DFT results

compound & symmetry & case & method & remark & result & experiment \\
\hline
WSSe & P3m1 & As substituting for S (site 3 of 4), 1 in 12 & LDA & - & theoretical largest eigenvalue gap in the neighborhood of the Fermi level 0.374 eV; theoretical energy separation between the highest filled and lowest empty states 0.000 eV & WSSe (P3m1): optical gap 1.84 eV (film, 1 layer, photoluminescence band centre) \\
Ta3Nb3As5P & Cm & - & PET-OMat-S (machine-learned potential) & - & Voigt–Reuss–Hill shear modulus 93.83 GPa; Young's modulus E in the Hill approximation 238.3 GPa; highest Γ-point phonon frequency of the simulation cell 352.2 cm⁻¹; enthalpy of mixing ΔH$_{mix}$ from the Cm end members TaNbP$_2$ and TaNbAs$_2$ 3.833 meV per atom; polycrystalline Poisson's ratio ν (Hill average) 0.270; longitudinal acoustic velocity (polycrystalline average) 5.533 km/s & - \\
B1 HfC & - & - & rVV10 & doubtful: it includes the strain energy of another functional's geometry & heat of formation -0.97 eV/atom & formation enthalpy -219 kJ/mol (NaCl type) \\
PbGeO$_4$(0 1 0) & Cmmm, no. 65 & 6.9 Å thick layer & revPBE+D3(BJ) & - & electron affinity χ 7.05 eV & - \\
SbBr$_3$ & C2/m, no. 12 & - & PET-OMat-S+D3(BJ) (machine-learned potential) & - & V/N 33.9 Å³ per atom & SbBr3 (P212121): volume 34.39 Å³/atom (diffraction) \\
wurtzite GaAs & P63mc & (11-20) surface, 6.1 Å film & RPBE & - & valence band maximum below the vacuum level 5.16 eV & GaAs (F-43m): ionisation energy 5.56 eV \\
L11 PtCu & R-3m & (10-10) surface, 6.3 Å film & vdW-DF-C09 & - & electronic density of states near the Fermi level (within about 0.2 eV) 0.790 states/eV per atom & - \\
ordered In$_{0.5}$Al$_{0.5}$P & Cm, no. 8 & - & GFN1-xTB (tight binding) & - & V/N 23.8 Å³ per atom & - \\
PtNiSi$_2$(0 1 0) & Pmc2$_1$, no. 26 & 11.6 Å thick layer & PBE & doubtful: it includes the strain energy of another functional's geometry & surface formation energy 2.07 J/m^2 & - \\
ordered Mo$_{0.5}$W$_{0.5}$Te$_2$ & - & 2D sheet & revPBE & - & electronic density of states near the Fermi level (within about 0.4 eV) 0.248 states/eV per atom & - \\
ZnSiO3 & C2/m & - & r2SCAN & - & V/N 9.4 Å³ per atom & ZnSiO3 (C2/c): volume 11.05 Å³/atom (diffraction) \\
HfSeTe & P$\bar{3}$m1, no. 164 & 2D sheet, 2L & LDA & - & electronic density of states near the Fermi level (within about 0.2 eV) 0.242 states/eV per atom & - \\
fcc Cu & - & - & PBEsol & - & electronic density of states near the Fermi level (within about 0.2 eV) 0.296 states/eV per atom; average band velocity magnitude at E$_F$ 10.99 10⁵ m/s & - \\
orthorhombic GeS & Pnma & sheet, 3 layers & HSE06@PBE & - & electron affinity χ 3.27 eV & GeS (Pnma): electron affinity 4.11 eV (photoemission ionisation energy minus band gap) \\
bcc Fe & Im$\bar{3}$m, no. 229 & point defect Co$_{\mathrm{Fe}}$, 1 in every 32 substituted & r2SCAN & - & electronic density of states near the Fermi level (within about 0.4 eV) 0.675 states/eV per atom; spin polarisation in the vicinity of the Fermi level -55.31 %; total spin moment per cell 82.91 Bohr magnetons; largest on-site spin moment 2.793 Bohr magnetons & - \\
MoTe$_2$ & P2$_1$/m, no. 11 & - & PBE+D3(BJ) & - & electronic density of states near the Fermi level (within about 0.4 eV) 0.372 states/eV per atom & - \\
MoW$_2$S$_6$ & - & 2D sheet & PBE & - & valence band maximum below the vacuum level 5.66 eV & - \\
α-PbO2-type GeO$_2$ & - & point defect Ag$_{\mathrm{Ge}}$, 25% Ag doping & r2SCAN+rVV10 & - & theoretical largest eigenvalue gap in the neighborhood of the Fermi level 1.544 eV; theoretical energy separation between the highest filled and lowest empty states 0.000 eV & undoped GeO2 (rutile, P42/mnm): band gap 4.68 eV (10 K, optical absorption) \\
CdHfAs$_2$O$_8$(1 0 0) & I$\bar{4}$m2, no. 119 & 3.4 Å thick layer & PBEsol & - & electron affinity χ 5.01 eV & - \\
3C-GaP(1 1 0) & - & 5.8 Å thick layer & SCAN & doubtful: it includes the strain energy of another functional's geometry & surface formation energy 0.97 J/m^2 & surface energy 0.94 J/m² ((110) face, fracture energy, fracture experiments) \\
ordered GeS$_{0.5}$Se$_{0.5}$ & Pmc2$_1$, no. 26 & - & rev-vdW-DF2 & - & unit cell dimension a 3.787 angstrom; lattice constant b 4.357 angstrom; c-axis length 10.81 angstrom; crystallographic density D$_x$ 4.770 g/cm^3; mean nearest-neighbor separation 2.485 angstrom; average interlayer distance d 5.407 angstrom & - \\
ordered W$_{0.5}$Mo$_{0.5}$S$_{1.75}$Se$_{0.25}$ & P3m1, no. 156 & - & SevenNet-0+D3(BJ) (machine-learned potential) & - & bulk elastic modulus 61 GPa & - \\
TaNbO5 & Pm & N substituting for O (next to 2 Ta), 1 in 20 & PBEsol & - & theoretical energy separation between the highest filled and lowest empty states 0.569 eV & - \\
ZrSSe & R3m, no. 160 & 2D sheet, 2L & LDA & - & energy of cleavage 0.28 J/m^2 & - \\
MgIr$_2$Si(1 1 0) & Fm$\bar{3}$m, no. 225 & 8.4 Å thick layer & PBEsol & - & surface formation energy 1.58 J/m^2 & - \\
MgZn$_5$O$_6$ & P31m, no. 157 & - & SevenNet-0 (machine-learned potential) & - & V/N 12.4 Å³ per atom & - \\
V$_6$Ni$_{16}$Si$_7$ & Fm$\bar{3}$m, no. 225 & point defect Ge$_{\mathrm{Si}}$ (site 2 of 2), 1 in every 7 substituted & PBE & - & energy of substitution 1.08 eV & - \\
Al$_2$AsN & Cm, no. 8 & - & r2SCAN & - & heat of formation -0.74 eV/atom & - \\
Pb$_6$S$_5$Se & C2/m, no. 12 & - & RPBE & - & theoretical bandgap 0.38 eV & - \\
BiSbSe3 & R3m & sheet, 1 layer & PBEsol+D3 & - & heat of formation -0.25 eV/atom & - \\
W$_2$MoGe$_2$Si$_4$(1 0 0) & Fmm2, no. 42 & 9.2 Å thick layer & r2SCAN+SOC & - & vacuum work function 4.36 eV & - \\
TaNbCN & Pm, no. 6 & neutral point defect Vac$_{\mathrm{Nb}}$ (site 1 of 3), 24-atom host supercell, chemical potentials taken from the elemental phases & PET-OMat-S (machine-learned potential) & - & defect formation energy 1.23 eV & - \\